[RS-DDH] Ga2TaSbO8 [No. 65], neutral missing Ga atom (VGa), supercell size: 24 atoms (remark: doubtful): calculated largest energy gap near the Fermi level = 2.416 eV
[MS1] L10 iron platinum [No. 123]: net magnetic moment μ = 1.7 μ_B/atom [expt.: net moment = 1.7 μB/atom]
[PBEsol] L-Mg2NF: calculated largest energy gap near the Fermi level = 2.191 eV, calculated energy gap between occupied and unoccupied states = 2.191 eV
[rev-vdW-DF2] WPd12 [No. 204], (001) slab, 11.0-Å-thick slab: DOS within ~0.2 eV of EF = 1.141 states/eV per atom
[rev-vdW-DF2] BaGa2Si2 [Cmcm]: DOS within ~0.2 eV of EF = 0.163 states/eV per atom
[PBE0] rutile titania [No. 136]: B0 = 243 GPa [expt.: bulk modulus = 222 GPa (rutile, K' fixed at 4, high-pressure X-ray diffraction)]
[PBEsol+DMFT] MgFeC2O6 [No. 148], Cd atom occupying a Fe lattice site (CdFe), 1 out of 4: maximum long-time d-shell magnetic moment in the paramagnetic phase = 3.875 μB, largest instantaneous d-shell magnetic moment = 3.891 μB
[HSE03] ordered Mg0.5Cd0.5Te [No. 8]: calculated bandgap = 2.1 eV